DFT results

crystal	space group	case	functional	V/N [Å^3/atom]	experiment
CO2	Fm-3m	-	DFT-LDA	7.0	CO2 (Pa-3): volume 14.82 Å³/atom (150 K, diffraction)
demicheleite-(I) (bismuth sulfoiodide)	Pnma	-	r2SCAN+D4	31.4	volume 29.62 Å³/atom (diffraction)
TlIBr$_{6}$	R$\bar{3}$m	-	WC	37.0	-
Zr$_{4}$MoN$_{4}$	I4/m	+0.75% equibiaxial strain in (001)	r2SCAN meta-GGA	12.9	-